First-principles data

crystal & space group & case & functional & remark & result & experiment \\
\hline
HfSSe & P-3m1 & - & rev-vdW-DF2 & - & stiffness matrix element C33 40.17 GPa; stiffness matrix element C44 11.73 GPa; Poisson's ratio (Voigt–Reuss–Hill average) 0.212 & - \\
stannous oxide (SnO) & - & 2D sheet & PBE+D3(BJ) & - & calculated band gap E_g 3.0 eV & - \\
trigonal As2PBr & P3m1 & - & PBE+D3(BJ) & - & formation energy 0.0 eV per atom & - \\
MnO2 & P42/mnm & on the lattice of ReO2 & PBEsol & - & net spin moment 1.0 μ_B/atom & - \\
rhombohedral CoPdOS & R3m & - & PBEsol & - & mean Fermi speed 2.774 10⁵ m/s & - \\
rhombohedral Fe2Zr2AsI & R3m & under 2.5 GPa & PBE & - & lattice parameter a 4.197 Å; cell parameter along the c axis 20.72 Å; ρ 7.818 g/cm^3; mean NN distance 2.517 Å; minimum first-shell coordination distance d_min of I 2.583 Å; first-shell I bond distance (max.) 2.605 Å & - \\
trigonal PtAg & P3m1 & - & vdW-DF-cx & - & DOS near E_F (about ±0.2 eV) 0.683 states/eV per atom; mean Fermi speed 5.100 10⁵ m/s & - \\
KLaZrTiO6 & I-4 & -1.5% biaxial strain in the (001) plane & HSE03 & - & calculated band gap E_g 4.0 eV & - \\
tetragonal VHfN2 & P4/mmm & - & r²SCAN & doubtful & mean atomic volume 11 Å^3/atom & - \\
trigonal Al4InBN6 & P3m1 & - & SevenNet-0 (machine-learned potential) & - & mean atomic volume 11 Å^3/atom & - \\
beta-silicon nitride & - & +2.4% axial strain along [0001] at fixed cross-section & HSE06@PBE & - & calculated minimum vertical band gap 5.600 eV & unstrained Si3N4 (Fd-3m): band gap 5.05 eV \\
Hf3VS8 & P-3m1 & +1% biaxial strain in the (0001) plane & rVV10 & - & lattice parameter a 3.634 Å; cell parameter along the c axis 22.95 Å; ρ 5.333 g/cm^3; mean NN distance 2.537 Å; minimum first-shell coordination distance d_min of Hf 2.561 Å; first-shell Hf bond distance (max.) 2.562 Å & - \\
cubic pyrochlore Re2Cd2O7 & - & - & WC & - & net spin moment 0.0 μ_B/atom & - \\
rhombohedral ordered Sn3P0.5As1.5 & R-3m & - & PET-OMat-S (machine-learned potential) & - & formation energy 0.2 eV per atom & - \\
hexagonal Ru3LaSiSb & P-6m2 & uniaxially strained by +1.6% along [1-100] & PBE & - & DOS near E_F (about ±0.2 eV) 0.831 states/eV per atom & - \\
CuPt-ordered In2PAs & R3m & - & LDA & without LO-TO splitting & highest phonon wavenumber at q = 0 (without LO–TO splitting) 311 1/cm & - \\
trigonal ordered ZnS0.75Se0.25 & P3m1 & - & PBEsol & - & lattice parameter a 3.835 Å; cell parameter along the c axis 12.57 Å; ρ 4.531 g/cm^3; mean NN distance 2.334 Å & - \\
orthorhombic AuNaTe & Cmcm & with the lattice vectors of CuAuTe & optB88-vdW & - & DOS near E_F (about ±0.2 eV) 0.273 states/eV per atom & - \\
monoclinic RbCsGe2I6 & Pm & - & LDA & - & hole conductivity effective mass (directional harmonic mean) 0.621 m_e & - \\
trigonal ordered InP0.25As0.75 & P3m1 & - & PBE & - & formation energy -0.2 eV per atom & - \\
hexagonal lithium bromide (LiBr) & P6_3/mmc & - & GLLB-SC & doubtful & hole conductivity effective mass (directional harmonic mean) 1.318 m_e & - \\
WCrS2Se2 & P3m1 & - & vdW-DF-cx & - & lowest zone-centre optic mode frequency (negative when imaginary) 32.42 1/cm & - \\
monoclinic Ti2Zr3Hf3O16 & C2 & -0.5% biaxial strain parallel to (010) & SevenNet-l3i5 (machine-learned potential) & - & strain energy 0.519 meV per atom; mean biaxial stress (tension positive) -1.513 GPa & - \\
tetragonal MoCrO5 & P4/n & - & PBE+U & - & formation energy -1.9 eV per atom & - \\